GGA-PBEsol run on Ag2Ga9Mg3 (#12) (remark: doubtful) finished: average DOS within approximately ±0.4 eV of the Fermi level = 0.283 states/eV per atom
HSE12s run on AgHf6Sb2 (10-10) surface (#189), 6.7 Å thick (remark: doubtful: it includes the strain energy of another functional's geometry) finished: surface energy = 1.8 J m-2
r²SCAN run on Cu3Ni (110) surface (#123), 3.5 Å thick finished: net magnetization = 0.2 μB per atom
r²SCAN run on Ga6La3ScY5 (#22) finished: cell volume per atom = 27 Å³ per atom
r²SCAN+D4 run on OSr2Te (#63), substitutional bromine on the tellurium site (Br_Te), on 1 of 8 sublattice sites finished: substitution energy E_sub = 0.6 eV
r²SCAN run on Sc3Pd2 (R-3) finished: lattice constant a = 8.229 Å, lattice parameter c = 15.36 Å
rVV10 run on BrCl3Sb (#1), neutral bromine vacancy (V_Br) (site 1 of 2), 30-atom cell, μi = μi(pure element) finished: ΔEf = 0.9 eV
GGA-PBEsol run on InMnS3Ti (#63), neutral manganese on the titanium site (Mn_Ti), 36-atom cell, μi = μi(pure element) (remark: not the ground state) finished: ΔEf = 2.5 eV
GGA-PBEsol run on ordered Nb2Te2.5S0.5 (#8) finished: average DOS within approximately ±0.4 eV of the Fermi level = 0.524 states/eV per atom
GGA-PBEsol run on Zr7TiCo2Ag6 (I4mm) finished: cell volume per atom = 18 Å³ per atom
HSE run on BiLuO3 (100) surface (#62), 9.1 Å thick finished: ⟨dNN⟩ = 2.145 Å, film thickness measured between the outermost atomic centers = 7.922 Å, shortest interatomic distance = 2.106 Å
GGA-PBEsol run on LaYPd2In4 (Amm2), (010) surface, 6.8 Å film finished: work function Φ = 3.9 eV
HSE run on MgO4Ru, film, in (001) orientation,, ≈10-Å-thick layer with the outermost O substituted by Se, indices in the ordered crystal's lattice basis (remark: doubtful) finished: ionization energy = 5.8 eV
WC run on CaSc4Zn5 (101) surface (#123), 9.9 Å thick finished: average DOS within approximately ±0.2 eV of the Fermi level = 1.061 states/eV per atom
HSE run on TaWMoP3 (R3) finished: average DOS within approximately ±0.4 eV of the Fermi level = 0.380 states/eV per atom
MACE-MPA-0 (machine-learned potential) run on zinc-blende AlAs (F-43m) finished: cell volume per atom = 23 Å³ per atom [expt.: volume = 22.67 Å³/atom (diffraction)]
r²SCAN run on Nb5VW4 (101) surface (#123), 12.5 Å thick finished: surface energy = 3.3 J m-2
HISS run on Sr4CaO5 (I4/m), (110) surface, 5.6 Å film finished: theoretical minimum direct band gap = 3.603 eV
HSE03 run on Al3Cu2Ni (110) surface (#123), 10.4 Å thick (remark: doubtful) finished: average DOS within approximately ±0.2 eV of the Fermi level = 0.245 states/eV per atom
GGA-PBEsol run on Cs2PoBr6 (Fm-3m), Al substituting for Po, 1 in 4 (remark: doubtful) finished: total spin magnetic moment of the cell = 0.500 μ_B, maximum spin magnetic moment on a single atom = 0.053 μ_B
vdW-DF-C09 run on F6KOs (#148) finished: maximum spin magnetic moment on a single atom = 1.959 μ_B
WC run on BaSn2O3 (Imma) (remark: doubtful: it includes the strain energy of another functional's geometry) finished: formation energy = -1.9 eV atom⁻¹
HSE run on Mg5P4Sr (#164) finished: theoretical minimum direct band gap = 2.648 eV, orientationally averaged effective hole mass (harmonic average) = 0.332 m₀
HISS+SOC run on CaO3Sn (100) surface (#62), 11.4 Å thick finished: ionization energy = 7.9 eV [expt.: CaO3Sn (Pnma): ionisation energy = 8.305 eV (film, 12 nm, in situ UPS)]
BEEF-vdW run on Ba9In4 (#2), neutral indium vacancy (V_In), In-rich limit, 26-atom supercell (remark: doubtful: it includes the strain energy of another functional's geometry) finished: ΔEf = 1.3 eV
r²SCAN run on Ag2CaGa2 (#139), substitutional tin on the gallium site (Sn_Ga), on 1 of 18 sublattice sites finished: average DOS within approximately ±0.4 eV of the Fermi level = 0.461 states/eV per atom
r²SCAN+rVV10 run on MgMn2Pd5 (#12) finished: average DOS within approximately ±0.4 eV of the Fermi level = 0.308 states/eV per atom, maximum spin magnetic moment on a single atom = 4.199 μ_B
GGA-PBEsol run on Ga2InSn (#129), neutral tin vacancy (V_Sn), simulation box of 32 atoms finished: average outward breathing displacement of the defect's nearest neighbours = -0.173 Å, max. displacement of host atoms = 0.669 Å
LDA run on Cu6GeSc2 (#12) finished: average DOS within approximately ±0.4 eV of the Fermi level = 0.539 states/eV per atom
r²SCAN+rVV10 run on YScPd (Pnma), Co substituting for Pd, 1 in 8 finished: average DOS within approximately ±0.4 eV of the Fermi level = 1.030 states/eV per atom
HSE run on Ir4MgSc5 (110) surface (#123), 6.6 Å thick finished: average DOS within approximately ±0.2 eV of the Fermi level = 0.519 states/eV per atom
r²SCAN+rVV10 run on Cu6GeZn5 (#10), substitutional cobalt on the copper site (Co_Cu) (next to 4 Cu, 2 Ge and 6 Zn), on 1 of 12 sublattice sites (remark: doubtful: the cells may differ in a second way, such as a distortion that only some of them made, so their differences needn't come from the stated change) finished: substitution energy E_sub = 0.2 eV